formula & symmetry & functional & result & measured \\
\hline
orthorhombic Gd2Rh2Pb & Cmmm & HSE06 & calculated bandgap energy 0.00 eV & - \\
TiRhAs & Pnma & r2SCAN & bulk elastic modulus 194 GPa & - \\
Heusler Co2MnSn & - & r2SCAN & mean atomic volume 13.2 Å3/atom & volume = 13.57 Å³/atom (diffraction) \\
Cd2UF8 & I-42m & r2SCAN+U & hull distance 33 meV per atom; crystallographic density Dx 6.29 g/cc & - \\